First-principles data

compound  space group  system  measured  functional  remark  result
B-vanadia  C2/c  -  -  mBJ  -  harmonic average of the effective mass of holes over crystal directions 2.109 m0
monoclinic dirubidium molybdate  -  uniaxial [100] strain of +1.5%  -  PBEsol  -  harmonic average of the effective mass of holes over crystal directions 3.684 m0; energy difference ΔE with respect to the unstrained lattice 0.410 meV/atom; axial stress under uniaxial loading (tensile positive) 0.554 GPa
NbCu₃Se₂S₂  Cmm2  biaxial ε∥ = -0.5%, (001) plane  -  r2SCAN  -  harmonic average of the effective mass of holes over crystal directions 0.685 m0; energy difference ΔE with respect to the unstrained lattice 0.450 meV/atom; mean in-plane normal stress in the tension-positive convention -0.523 GPa
ordered Ga₀.₅Al₀.₅As₀.₂₅P₀.₇₅  Fmm2  -  -  PBEsol+D3(BJ)  -  harmonic average of the effective mass of holes over crystal directions 0.245 m0
AlMgNaO₃  C2/c  -  -  PBEsol  doubtful  harmonic average of the effective mass of holes over crystal directions 2.029 m0
wurtzite magnesia  P6₃mc  at 1.5 gigapascals  -  PW91  -  harmonic average of the effective mass of holes over crystal directions 0.873 m0
cesium manganese triiodide  P6₃/mmc  -  ordered moment 3.7 μB (for Mn, at a low temperature, by neutron scattering)  r2SCAN+rVV10  -  harmonic average of the effective mass of holes over crystal directions 1.646 m0; largest local spin magnetic moment μ_spin 4.453 Bohr magnetons
Zr₂HfBa₃O₉  Amm2  at the lattice parameters of Ba₃HfTi₂O₉  -  r2SCAN  doubtful  harmonic average of the effective mass of holes over crystal directions 1.208 m0
InMn₂NaTe₄  I-42m  -  -  PBE  -  harmonic average of the effective mass of holes over crystal directions 1.388 m0; largest local spin magnetic moment μ_spin 4.127 Bohr magnetons
ordered ScIn₀.₅Al₀.₅O₃  R3  -  -  PBE  -  harmonic average of the effective mass of holes over crystal directions 1.679 m0; shear modulus (VRH average) 78.04 GPa; Young's modulus (Voigt–Reuss–Hill average) 204.0 GPa; C11 308.2 GPa; C12 150.2 GPa
NaTlCl₂  P4/mmm  -  -  WC  -  harmonic average of the effective mass of holes over crystal directions 0.954 m0
Al₃AsSb₂  P3m1  biaxial ε∥ = -3%, (10-10) plane  -  revTPSS  -  harmonic average of the effective mass of holes over crystal directions 0.217 m0; energy difference ΔE with respect to the unstrained lattice 18.40 meV/atom; mean in-plane normal stress in the tension-positive convention -3.652 GPa
InGa3N4  Cm  +0.5% biaxial strain in the (100) plane  -  LDA  -  harmonic average of the effective mass of holes over crystal directions 0.276 m0
wurtzite ZnO  P63mc  -  hole mass 0.59 m_e (wurtzite)  TPSS  -  harmonic average of the effective mass of holes over crystal directions 0.481 m0
zinc-blende GaP  F-43m  +2.4% biaxial strain in the (001) plane  unstrained GaP (F-43m): hole mass 0.6 m_e (weighted average)  RPBE+D3  -  harmonic average of the effective mass of holes over crystal directions 0.187 m0; energy difference ΔE with respect to the unstrained lattice 9.180 meV/atom; mean in-plane normal stress in the tension-positive convention 2.873 GPa
Al₃B₄N₇  Cm  at 4 gigapascals  -  GLLB-SC  -  harmonic average of the effective mass of holes over crystal directions 1.330 m0
GeAs2S2Te2  R3m  -  -  rVV10  -  harmonic average of the effective mass of holes over crystal directions 0.499 m0
alpha-magnesium dihydride  P4₂/mnm  at 16 gigapascals  -  PW91  -  harmonic average of the effective mass of holes over crystal directions 0.916 m0
open-framework Si (Si24)  Cmcm  +3% biaxial strain in the (100) plane  unstrained Si (phase not stated): hole mass 0.16 m_e (smallest effective mass)  GFN1-xTB (tight binding)  -  harmonic average of the effective mass of holes over crystal directions 0.460 m0; energy difference ΔE with respect to the unstrained lattice 19.02 meV/atom; mean in-plane normal stress in the tension-positive convention 3.988 GPa
Sc₄N₃F₃  C2  uniaxial [100] strain of -2%  -  PBEsol  -  harmonic average of the effective mass of holes over crystal directions 3.067 m0; energy difference ΔE with respect to the unstrained lattice 1.382 meV/atom; axial stress under uniaxial loading (tensile positive) -1.662 GPa
aluminum trichloride  C2/m  -  -  LDA  -  harmonic average of the effective mass of holes over crystal directions 1.524 m0
GaAl6N7  R3m  -1% biaxial strain in the (0001) plane  -  PBEsol  -  harmonic average of the effective mass of holes over crystal directions 0.715 m0; energy difference ΔE with respect to the unstrained lattice 3.384 meV/atom; mean in-plane normal stress in the tension-positive convention -5.042 GPa
SnTiBa₂O₆  Pmm2  -  -  r2SCAN  doubtful  harmonic average of the effective mass of holes over crystal directions 1.157 m0
ordered Hf₀.₅Zr₀.₅Se₂  P2₁/m  uniaxial [100] strain of -3%  -  PBE  -  harmonic average of the effective mass of holes over crystal directions 0.291 m0; energy difference ΔE with respect to the unstrained lattice 5.084 meV/atom; axial stress under uniaxial loading (tensile positive) -2.236 GPa